gamma-TeO2, -1.5% isotropic strain within the (001) plane | GGA-PBE | a 4.409 Å | b 5.034 Å | cell length c 8.899 Å | density 5.367 g/cm³ | mean distance to the closest neighbouring atom 1.901 Å | minimum distance from O to its nearest neighbors 1.881 Å [expt.: TeO2 (P212121): a = 4.343 Å (single crystal, 296 K, single-crystal X-ray diffraction, on the paper's own axes); unstrained TeO2 (paratellurite, P41212): density = 5.9 g/cm³ (single crystal, 293 K)]
HgZnS2 (space group P3m1) | PBEsol+U | calculated minimum direct energy gap 0.382 eV
MoSiC2 (space group P-4m2, tetragonal) | GGA-PBE | electronic DOS in a window of about ±0.2 eV centered on the Fermi energy 0.697 states/eV per atom | average Fermi velocity 3.728 10⁵ m/s
wurtzite AlP (space group P63mc, hexagonal), under 4 GPa | PBEsol+D3(BJ) | calculated band gap 1.81 eV [expt.: AlP (phase not stated) at ambient pressure: band gap = 2.5 eV (rounded value)]
Bi2Te3, ultrathin sheet, in-plane ε_xx = ε_yy = +1% | PW91 | lowest zone-centre optic mode frequency (negative when imaginary) 34.40 cm^-1
ScBi2FeO6 (space group R3) | PET-OMat-S (machine-learned potential) (remark: not the ground state) | cell volume per atom 13.5 Å^3/atom
MnMgTe2 (space group P-3m1, trigonal) | PET-OMat-S (machine-learned potential) (remark: not the ground state) | formation energy from the elements -0.46 eV/atom
Ta2LiNaO6 (space group R32, rhombohedral), +3% [1-100] uniaxial strain | GGA-PBE | a 5.518 Å | cell length c 13.63 Å | density 6.870 g/cm³ | mean distance to the closest neighbouring atom 2.032 Å | minimum distance from O to its nearest neighbors 1.971 Å | distance from oxygen to the furthest atom in its first coordination sphere 2.259 Å